Calculated properties

[HSE] MoGaO₄ in Cmmm: bulk modulus = 247 GPa
[HSE] YAu₃Ge in P4mm: bulk modulus = 111 GPa
[MACE-MPA-0 (machine-learned potential)] GaAl4Sb5 in I-4m2: bulk modulus = 53 GPa
[MACE-MPA-0 (machine-learned potential)] CuNb₂S₆ in P-1: bulk modulus = 34 GPa
[GGA-PBEsol] La₂PdGe in Amm2: bulk modulus = 64 GPa
[rVV10] Zr₃SSe₃Te₂ in P3m1: bulk modulus = 33 GPa
[r²SCAN] ZrS₂ in Fd-3m: bulk modulus = 44 GPa; vs lab value: ZrS2 (P-3m1): bulk modulus 32.7 GPa (powder, synchrotron XRD without pressure medium)
[GGA-PBEsol] Sn₂Au₄SbBi in I4/mmm: bulk modulus = 87 GPa
[GGA-PBEsol] Y₂HfIn₂ in Immm: bulk modulus = 71 GPa
[r²SCAN] YAuSi in P-6m2 (remark: doubtful: it relaxed to a cell whose proportions differ from the given one's by over 8%): bulk modulus = 105 GPa
[SevenNet-0 (machine-learned potential)] Sc6TaSbO2 in Fm-3m: bulk modulus = 141 GPa
[MACE-MPA-0 (machine-learned potential)] Ni₂Ru₃ in R-3m: bulk modulus = 248 GPa